Calculated properties

Compound  Symmetry  Case  Functional  Remark  Result  observed
TiN  Fm-3m  on the lattice of HfN  LDA+SOC  -  electronic DOS in a window of about ±0.2 eV centered on the Fermi energy 0.540 states/eV per atom; ⟨vF⟩ 5.800 10⁵ m/s  -
YGa₂Al₂N₅  No. 8  -  GGA-PBEsol  doubtful: it includes the strain energy of another functional's geometry  heat of formation -0.86 eV atom⁻¹  -
SrPbHf₂O₆  No. 123  -  GGA-PBE  -  lowest optical-branch frequency at the BZ center (negative for an imaginary mode) -87.58 cm-1  -
RhCuAl₂  No. 123  -  GGA-PBEsol  -  lowest optical-branch frequency at the BZ center (negative for an imaginary mode) 131.5 cm-1  -
InGa3Se4  Cm  +0.8% biaxial strain in the (100) plane  r²SCAN+D3(BJ)  -  hole effective mass (harmonic mean over directions) 0.259 m0; elastic strain energy 1.063 meV per atom; direction-averaged in-plane stress σip (positive for tension) 0.875 GPa  -
B6N5P  Cm  -  r²SCAN+D3(BJ)  -  electronic DOS in a window of about ±0.4 eV centered on the Fermi energy 0.095 states/eV per atom  -
PbGeCSi  No. 156  pressurized to 3 GPa  rev-vdW-DF2  -  relative volume variation -4.784 %  -
LaRh3B  Pm-3m  at 4 GPa  r2SCAN meta-GGA  -  VRH Poisson's ratio 0.337; polycrystalline longitudinal sound velocity 5.375 km/s; vt (polycrystal) 2.666 km/s; Debye temperature from elastic constants 360.2 K  -
RuSi (ruthenium monosilicide)  No. 187  -  DFT-LDA  -  electronic DOS in a window of about ±0.2 eV centered on the Fermi energy 0.562 states/eV per atom; ⟨vF⟩ 6.640 10⁵ m/s  -
C15 MgZn₂  -  geometry optimized from trigonal R32  GGA-PBE  doubtful: it includes the strain energy of another functional's geometry  relative energy vs. the P63/mmc polymorph 1.96 meV per atom  -
SnO (tin monoxide)  No. 31  biaxial ε∥ = -0.5%, (010) plane  PBE+D3(BJ)+SOC  doubtful: it relaxed to a cell whose proportions differ from the given one's by over 8%  calculated energy gap 1.07 eV  unstrained SnO (P4/nmm): band gap = 0.7 eV (indirect, approximate)
alpha-lead(II) oxide  -  -  rev-vdW-DF2  -  atomic volume 20.5 A^3/atom  volume = 19.83 Å³/atom (295 K, diffraction)